First-principles data

Formula & Space group & Case & Theory & Remark & Result & observed \\
\hline
CuPt-ordered InAlP$_{2}$ & - & - & GGA-PBE & - & theoretical electronic band gap 1.40 eV & Al0.5In0.5P (alloy, F-43m): smallest direct gap 2.69 eV (film, 5 K) \\
Bi1 Sb1 Se3 & - & ultrathin sheet & HSE06+D3(BJ) & - & theoretical electronic band gap 1.21 eV & - \\
tungsten(IV) sulfide & - & ultrathin sheet, two monolayers stacked with a 180° twist, sulfur above tungsten & PBE+D3(BJ) & - & IP 5.28 eV & - \\
As1 Bi1 Nb3 P2 Ta1 & Pm & superlattice with a 2 + 2 repeat & GGA-PBEsol & - & ρ 9.495 g cm⁻³; mean nearest-neighbor separation 2.571 angstrom; cell length a 6.949 angstrom; cell parameter along the b axis 3.432 angstrom; unit cell dimension c 11.81 angstrom; β (conventional cell) 90.58 deg & - \\
cubic cesium cadmium tribromide & - & - & GGA-PBEsol & - & average volume per atom 33.0 Å3/atom & volume 30.28 Å³/atom (diffraction) \\
hafnium(IV) silicate & I4$_{1}$md & - & GGA-PBEsol & - & ΔE$_{f}$ -3.07 eV per atom & HfSiO4 (hafnon (zircon structure), I41/amd): formation enthalpy -2050.6 kJ/mol (298 K, drop solution calorimetry) \\
platinum(IV) selenide & - & ultrathin sheet, two monolayers in the same orientation, selenium above platinum & PBE+D3(BJ) & - & theoretical lowest direct band-gap energy E$_{dir}$ 1.093 eV & - \\
MnP-type palladium monogermanide & Pnma & - & PET-OMAD-S (machine-learned potential) & - & average volume per atom 15.8 Å3/atom & volume 15.75 Å³/atom (diffraction) \\
MnCo3 & Pm-3m & - & r²SCAN & doubtful & average volume per atom 10.0 Å3/atom & - \\
YAl2Si2 & P-3m1 & - & GGA-PBEsol & - & ρ 3.368 g cm⁻³; mean nearest-neighbor separation 2.581 angstrom; cell length a 4.177 angstrom; unit cell dimension c 6.495 angstrom; mean bond length at the Si site for 4-fold coordination 2.500 angstrom & a = 4.195, c = 6.581 Å (powder, X-ray diffraction) \\
Co1 Mn1 Ni1 Pt1 & Pmmm & - & BLYP & - & ΔE$_{f}$ -0.17 eV per atom & - \\
Cd2 Se1 Te1 & P$\bar{4}$m2 & - & GGA-PBEsol & - & electron effective mass 0.05 m0 & - \\
LiAlS2 & P3m1 & - & GGA-PBEsol & doubtful: it includes the strain energy of another functional's geometry & ΔE$_{f}$ -1.13 eV per atom & - \\
Mo1 Re6 W1 & P$\bar{6}$m2 & superlattice with a 2 + 2 repeat & LDA & - & theoretical electronic band gap 0.00 eV & - \\
Hf1 V4 Zr1 & F$\bar{4}$3m & superlattice with a 1 + 1 repeat & WC & doubtful: it includes the strain energy of another functional's geometry & ΔE$_{f}$ 0.03 eV per atom & - \\
MoTe2 & - & sheet, two layers, turned 180°, Te over Mo & r²SCAN & - & theoretical electronic band gap 1.08 eV & - \\
indium monobromide & Cmcm & - & GGA-PBEsol & - & ΔE$_{f}$ -0.73 eV per atom & formation enthalpy -175 kJ/mol (TlI type) \\
HfTiMo2CN3 & P3m1 & 2 + 2 superlattice & GGA-PBEsol & - & ΔE$_{f}$ -0.85 eV per atom & - \\
NbSe2 & - & sheet, two layers, turned 180°, Se over Se & PBE+D3(BJ) & - & cell length a 3.424 angstrom; mean nearest-neighbor separation 2.594 angstrom; thickness between the outermost atoms 10.12 angstrom; interlayer separation d (center to center) 6.744 angstrom & - \\
Ba1 F2 N2 Sr1 Zn2 & P4mm & superlattice with a 1 + 1 repeat & HSE06@PBE & - & theoretical electronic band gap 2.33 eV & - \\
Se1 Te1 V1 & - & ultrathin sheet, bilayer, 180° twist, Se above a hollow site & PBE+D3(BJ) & - & cell length a 3.424 angstrom; mean nearest-neighbor separation 2.552 angstrom; thickness between the outermost atoms 9.633 angstrom; interlayer separation d (center to center) 6.293 angstrom & - \\
moly disulfide & - & ultrathin sheet & HSE06 & - & E$_{vac}$ − E$_{CBM}$ 4.01 eV & - \\
gallium(III) antimonide & - & ultrathin sheet, two monolayers in the same orientation, antimony above gallium & r²SCAN & - & vacuum work function 4.45 eV & - \\
Ge1 Si3 Ta1 W1 & Cm & - & GGA-PBEsol & - & average volume per atom 14.2 Å3/atom & - \\